compound, space group, system, functional, V/N [Å3/atom], lab value
B2 ZnAg, -, -1% uniaxial strain along [111], PET-OMat-S (machine-learned potential), 16, unstrained ZnAg (Pm-3m): volume = 15.72 Å³/atom (diffraction)
CdSiCS, P3m1, -0.5% uniaxial strain along [0001], SevenNet-0 (machine-learned potential), 16, -
ordered Si0.5Sn0.5, No. 186, at 6 GPa, DFT-PBEsol, 25, -
ordered NiSi0.25Ge0.75, No. 6, -1% uniaxial strain along [010], PET-OMat-S (machine-learned potential), 13, -